Cs2SrV4O12 (P4/mmm): calculated and measured properties

### Lattice constant c
| source | value | notes |
|---|---|---|
| PBE+U | 5.708 Å | calculated |
| r2SCAN | 5.629 Å | calculated |
| PBE | 5.671 Å | calculated |
| PBEsol | 5.581 Å | calculated |
| experiment | 5.58 Å | diffraction |

### Lattice constant a
| source | value | notes |
|---|---|---|
| PBE+U | 8.065 Å | calculated |
| PBE | 8.018 Å | calculated |
| PBEsol | 7.901 Å | calculated |
| r2SCAN | 7.928 Å | calculated |
| experiment | 7.916 Å | diffraction |

### Volume
| source | value | notes |
|---|---|---|
| SevenNet-0 (machine-learned potential) | 19.57 Å³/atom | calculated |
| TPSS | 19.17 Å³/atom | calculated |
| r2SCAN+rVV10 | 18.24 Å³/atom | calculated |
| r2SCAN | 18.54 Å³/atom | calculated |
| PBE+U | 19.25 Å³/atom | calculated |
| MACE-MPA-0+D3(BJ) (machine-learned potential) | 19.23 Å³/atom | calculated |
| PBE | 19.11 Å³/atom | calculated |
| MACE-MPA-0 (machine-learned potential) | 19.69 Å³/atom | calculated |
| PBEsol | 18.34 Å³/atom | calculated |
| experiment | 18.40 Å³/atom | diffraction |
| experiment | 18.41 Å³/atom | diffraction |